Computed values

Compound	Space group	Case	Method	Result	experimental value
trigonal PtSeTe	P3m1	Sb replacing Pt, 1 in 9	DFT (PBE)	unit-cell edge length a 3.962 Å; c lattice constant 5.385 Å; ⟨dNN⟩ (dopant site, 6-fold coordination) 2.889 Å; change in average atomic volume 3.252 %	-
tungsten telluride	-	freestanding sheet	DFT (PBEsol)	unit-cell edge length a 3.495 Å; nearest-neighbor distance averaged over all atoms 2.711 Å; thickness t measured between outermost atomic centres 3.622 Å; average distance from Te to its 3 nearest neighbors 2.711 Å	-
rhombohedral lanthanum aluminum oxide	R-3c	-	DFT (PBE)	unit-cell edge length a 5.411 Å; c lattice constant 13.19 Å	a = 3.788 Å (pseudocubic, single crystal, pseudocubic cell)
monoclinic ordered Li0.5Na0.5AgO	C2/c	-	DFT (PBE)	unit-cell edge length a 11.24 Å; cell parameter along the b axis 6.015 Å; c lattice constant 5.833 Å	-
monoclinic ordered W0.4Mo0.6S0.6Se1.4	Cm	-	r2SCAN+D3(BJ)	unit-cell edge length a 12.99 Å; cell parameter along the b axis 3.262 Å; c lattice constant 14.72 Å; ρ 7.310 g/cm³; nearest-neighbor distance averaged over all atoms 2.465 Å; conventional unit-cell parameter β 108.2 °	-
InAl3N4	P3m1	-	DFT (PBE)	unit-cell edge length a 3.229 Å; c lattice constant 10.55 Å	-
orthorhombic Nb2W3	Fmmm	-	DFT (PBE)	unit-cell edge length a 3.222 Å; cell parameter along the b axis 4.548 Å; c lattice constant 22.91 Å; ρ 14.59 g/cm³; nearest-neighbor distance averaged over all atoms 2.763 Å; shortest nearest-neighbor distance 2.727 Å	-
GaAl3N3P	P3m1	-	DFT (PBE)	unit-cell edge length a 3.300 Å; c lattice constant 10.88 Å	-
GaAlSb2	Cm	Cd substituting for Al, under -1.5% of biaxial strain in the (11-20) plane, 1 in 8	DFT (PBE)	unit-cell edge length a 7.487 Å; cell parameter along the b axis 4.448 Å; c lattice constant 7.114 Å; ⟨dNN⟩ (dopant site, 4-fold coordination) 2.774 Å; change in average atomic volume 0.334 %	-
orthorhombic FeCoPdNi	Pmmm	Ag replacing Fe, 25% Ag	DFT (PBEsol)	unit-cell edge length a 3.579 Å; cell parameter along the b axis 3.643 Å; c lattice constant 3.715 Å; ⟨dNN⟩ (dopant site, 12-fold coordination) 2.636 Å; change in average atomic volume 2.962 %	-
orthorhombic VNbO4	Pmma	-	DFT (PBEsol)	unit-cell edge length a 3.894 Å; cell parameter along the b axis 6.131 Å; c lattice constant 8.835 Å; ρ 3.272 g/cm³; nearest-neighbor distance averaged over all atoms 1.858 Å; shortest nearest-neighbor distance 1.820 Å	-
rhombohedral BaFe2HfO6	R3	Co replacing Fe (6-fold site), 1 in 6	DFT (PBE)	unit-cell edge length a 5.479 Å; c lattice constant 14.56 Å; ⟨dNN⟩ (dopant site, 6-fold coordination) 2.102 Å; change in average atomic volume -0.524 %	-
LiCd	-	(111) film, about 8 Å thick	DFT (PBEsol)	unit-cell edge length a 4.663 Å; nearest-neighbor distance averaged over all atoms 2.796 Å	-
zincblende aluminium nitride	-	-	r2SCAN meta-GGA	unit-cell edge length a 4.370 Å	a = 4.38 Å (zincblende, metastable polytype)
monoclinic Ni3Sn2Sb2	C2/m	Si replacing Sb, under -1% of biaxial strain in the (001) plane (on the ordered crystal's own axes), 10% Si	DFT (PBE)	unit-cell edge length a 12.22 Å; cell parameter along the b axis 4.054 Å; c lattice constant 5.295 Å; ⟨dNN⟩ (dopant site, 5-fold coordination) 2.473 Å; change in average atomic volume -1.075 %	-
rhombohedral InGeSbTe4	R3m	-	rev-vdW-DF2	unit-cell edge length a 4.290 Å; c lattice constant 39.53 Å; ρ 6.481 g/cm³; nearest-neighbor distance averaged over all atoms 2.976 Å; average distance from In to its 6 nearest neighbors 3.036 Å	InGeSbTe4 (trigonal): density 6.4722 g/cm³ (X-ray density from lattice parameters)
trigonal ZrSiC2	P3m1	-	r2SCAN meta-GGA	unit-cell edge length a 3.318 Å; c lattice constant 11.20 Å	-
ordered Mg0.5Zn0.5O	-	(110) thin film, about 8 Å thick ({100} on the underlying cubic axes)	DFT (PBEsol)	unit-cell edge length a 4.237 Å; cell parameter along the b axis 4.245 Å; nearest-neighbor distance averaged over all atoms 2.109 Å; thickness t measured between outermost atomic centres 6.476 Å	-
zincblende cadmium(II) sulfide	F-43m	Se replacing S, 1 in 16	DFT (PBEsol)	unit-cell edge length a 5.853 Å; ⟨dNN⟩ (dopant site, 4-fold coordination) 2.621 Å; change in average atomic volume 0.806 %	-
cadmium(II) telluride	-	-	DFT (PBEsol)	unit-cell edge length a 6.489 Å; ρ 5.833 g/cm³; nearest-neighbor distance averaged over all atoms 2.810 Å; shortest nearest-neighbor distance 2.810 Å	a = 6.47 Å, density 5.85 g/cm³ (polycrystal, hot-pressed)
orthorhombic LaAu	Cmcm	-	DFT (PBEsol)	unit-cell edge length a 3.934 Å; cell parameter along the b axis 11.37 Å; c lattice constant 4.761 Å; ρ 10.48 g/cm³; nearest-neighbor distance averaged over all atoms 3.106 Å; shortest nearest-neighbor distance 3.070 Å	a = 3.95, b = 11.2, c = 4.78 Å (on the paper's own axes)
cubic ZrCo2	Fd-3m	Hf replacing Zr, 25% Hf	DFT (PBEsol)	unit-cell edge length a 6.788 Å; ⟨dNN⟩ (dopant site, 16-fold coordination) 2.840 Å; change in average atomic volume -0.439 %	-
rhombohedral ScBiO3	R3c	Sn replacing Sc, 1 in 6	DFT (PBE)	unit-cell edge length a 5.828 Å; c lattice constant 14.68 Å; ⟨dNN⟩ (dopant site, 6-fold coordination) 2.246 Å; change in average atomic volume 1.906 %	-
monoclinic Pb3Sn3S5Se	Cm	-	r2SCAN meta-GGA	unit-cell edge length a 14.48 Å; cell parameter along the b axis 4.162 Å; c lattice constant 12.20 Å; conventional unit-cell parameter β 117.1 °	-